Simulation summary

Within DFT-PBEsol, C6 K2 N6 Pt1 in P-31m, No. 162 is found to have a Debye temperature (elastic) of 191.6 K. Within DFT (r2SCAN), In1 Pd8 Sn2 in C2/m, No. 12 (lattice fixed to that of Au8InSn2) is found to have a Debye temperature (elastic) of 161.3 K. Within DFT (r2SCAN), GeHfO3 in R3m is found to have a Debye temperature (elastic) of 375.1 K. As1 Hf2 Sc1 in Cmcm, No. 63 was studied in DFT-PBEsol, where its Debye temperature (elastic) equals 293.4 K. Within DFT-PBEsol, titanium monoselenide (TiSe) in P-6m2, No. 187 (lattice fixed to that of ZrSe) is found to have a Debye temperature (elastic) of 389.6 K. Al6 As1 N5 in R3, No. 146 was studied in hybrid DFT (HSE06), where its Debye temperature (elastic) equals 762.4 K. Within SevenNet-0 (machine-learned potential), Cr1 F6 Pt1 in P-1, No. 2 (remark: doubtful) is found to have a Debye temperature (elastic) of 270.5 K. Within DFT (r2SCAN), Cs2TeO2F4 in I4/mmm is found to have a Debye temperature (elastic) of 138.4 K. Hg2 Li1 S4 Tl1 in I-42m, No. 121 was studied in SG4, where its Debye temperature (elastic) equals 170.8 K. CoSi2 in C2/m was studied in DFT (r2SCAN), where its Debye temperature (elastic) equals 570.2 K. Experimentally, CoSi2 (Fm-3m) has a Debye temperature of 510 K. Li2 S1 Se3 Ta2 in P3m1, No. 156 was studied in DFT-PBEsol, where its Debye temperature (elastic) equals 339.9 K. Mg3 S1 Se1 Te1 in Imm2, No. 44 was studied in BLYP+D3(BJ), where its Debye temperature (elastic) equals 235.9 K. Within DFT (r2SCAN), HfV2N2 in Immm (on the lattice of HfTi2N2) is found to have a Debye temperature (elastic) of 467.3 K. Within DFT-PBEsol, Cd3 Mg3 S1 Se5 in P3m1, No. 156 is found to have a Debye temperature (elastic) of 207.9 K. platinum dibismuthide (PtBi2) in C2/m, No. 12 was studied in DFT (r2SCAN), where its Debye temperature (elastic) equals 100.7 K. Experiment gives PtBi2 (cubic beta phase, Pa-3) a Debye temperature of 199 K (single crystal, calorimetric, relaxation calorimetry). Ca1 F1 S1 in C2/m, No. 12 was studied in hybrid DFT (HSE06), where its Debye temperature (elastic) equals 318.5 K.